Benchmark for KCa(NH2)3 (P21/c)

### Density
| source | value | notes |
|---|---|---|
| expt. | 1.7 g/cm³ | single crystal, measured density |
| r²SCAN | 1.75 g/cm³ | calculated |

### Volume
| source | value | notes |
|---|---|---|
| expt. | 11.40 Å³/atom | diffraction |
| r²SCAN | 10.99 Å³/atom | calculated |